Calculated properties

Q: What does DFT (PBEsol) give for the cadmium mercury telluride CdHgTe2 (P3m1, #156) (-3% uniaxial strain along [11-20])?
A: The lowest optical phonon at the zone centre (negative if imaginary) is 22.04 cm⁻¹.

Task: estimate the SevenNet-0 (machine-learned potential) result for the sodium gallium aluminum oxide Na2GaAlO4 (Pc, #7).
Answer: lowest optical phonon at the zone centre (negative if imaginary) 111.0 cm⁻¹

Task: estimate the PET-MAD-S 1.6 (machine-learned potential) result for Mg4Sb2O9 (P-3c1, #165).
Answer: lowest optical phonon at the zone centre (negative if imaginary) 95.55 cm⁻¹

Task: estimate the GFN1-xTB (tight binding) result for lonsdaleite-type elemental tin.
Answer: lowest optical phonon at the zone centre (negative if imaginary) 22.14 cm⁻¹

Q: What does DFT-LDA give for plumbous fluoride (Fm-3m, #225)?
A: The lowest optical phonon at the zone centre (negative if imaginary) is 125.7 cm⁻¹, the mean electronic relative permittivity is 3.460, the long-wavelength refractive index (mean over directions) is 1.860 and the birefringence (extraordinary less ordinary index) is 0.000.
When PbF2 (Fm-3m) is measured, the electronic permittivity is 2.9 (fluorite, approximate value) and the refractive index is 1.7722 (at 550 nm, 293 K).

Task: estimate the SevenNet-0 (machine-learned potential) result for the manganese magnesium fluoride Mn2MgF6 (P-3m1, #164) (remark: not the ground state).
Answer: lowest optical phonon at the zone centre (negative if imaginary) 101.6 cm⁻¹

Q: What does DFT (PBEsol) give for BaSrZrPbO6 (Pmmm, #47)?
A: The lowest optical phonon at the zone centre (negative if imaginary) is -136.5 cm⁻¹.

Task: estimate the PET-MAD-S 1.6 (machine-learned potential) result for Ti4Si3C (Fmmm, #69).
Answer: lowest optical phonon at the zone centre (negative if imaginary) -247.5 cm⁻¹

Task: estimate the SevenNet-0 (machine-learned potential) result for MgYAuPb intermetallic (F-43m, #216) (+2% biaxial strain in the (001) plane).
Answer: lowest optical phonon at the zone centre (negative if imaginary) 45.52 cm⁻¹

Task: estimate the DFT (PBEsol) result for wurtzite magnesium telluride.
Answer: lowest optical phonon at the zone centre (negative if imaginary) 36.26 cm⁻¹

Task: estimate the MACE-MPA-0 (machine-learned potential) result for TlYGe2N4 (I-4, #82).
Answer: lowest optical phonon at the zone centre (negative if imaginary) 76.97 cm⁻¹

Task: estimate the PET-OMAD-S (machine-learned potential) result for Ga4P3Sb (R3m) (on the lattice of In4P3Sb).
Answer: lowest optical phonon at the zone centre (negative if imaginary) 43.04 cm⁻¹